Computed values

* C$_{18}$H$_{10}$Cl$_{2}$O$_{2}$S$_{2}$ (space group P$\bar{1}$, no. 2): r2SCAN+D3(BJ) volume 11.0 Å³ per atom [expt.: volume 11.20 Å³/atom (130 K, diffraction)]
* Al$_{3}$Ni$_{5}$ (space group Cmmm, no. 65): DFT-r2SCAN volume 11.3 Å³ per atom
* Bi$_{2}$CN$_{2}$O$_{2}$ (space group P$\bar{3}$m1, no. 164): SCAN volume 15.5 Å³ per atom
* Br$_{6}$Cs$_{2}$Th (space group Fm$\bar{3}$m, no. 225): DFT-PBEsol volume 38.3 Å³ per atom